ZnS (R3m): theory against experiment

### Volume
| source | value | notes |
|---|---|---|
| measured | 19.85 Å³/atom | 15-layer polytype, diffraction |
| B3LYP | 20.77 Å³/atom | calculated |